DFT results

With DFT-r2SCAN, we obtain for Ba₃SiO₄(O₂) [C2/c] a bulk modulus of 57 GPa.
Calculations on GaSi₄Te [R3m] with r2SCAN+D4 yield a shear modulus of 32 GPa and a Young's modulus of 79 GPa.
Calculations on GeSbTe [P3m1] with r2SCAN+rVV10 yield a volume of 28.7 Å³/atom.
With DFT-r2SCAN, we obtain for a TiCr₂(110) slab [I4/mmm] a work function of 4.53 eV.
Calculations on a Na₃CuNb₂Sb₂O₁₂(001) slab [P1̄] with DFT-r2SCAN yield an adsorption energy of H2O on a metal or metalloid ion of -0.53 eV, an adsorption energy of CO on a metal or metalloid ion of -1.29 eV and an adsorption energy of CO on a metal or metalloid ion less that of H2O of -0.76 eV.
Calculations on CdGa2Se4 [R3] with DFT-HSE06 yield a calculated band gap of 2.39 eV. As measured, CdGa2Se4 (I-4) has a band gap of 2.43 eV.
Calculations on SnO₂ [Pbca] with r2SCAN+rVV10 yield a shear modulus of 80 GPa and a Young's modulus of 210 GPa. Experimentally, SnO2 (P42/mnm) has a shear modulus of 101.7 GPa and a Young's modulus of 263 GPa (298 K).
With DFT-r2SCAN, we obtain for SrRh₂B₂ [Fddd] a density of 6.93 g/cm³, an energy above competing phases of -39 meV/atom, a cohesive energy of 5.64 eV/atom and a states at Fermi level of 0.18 per eV per atom.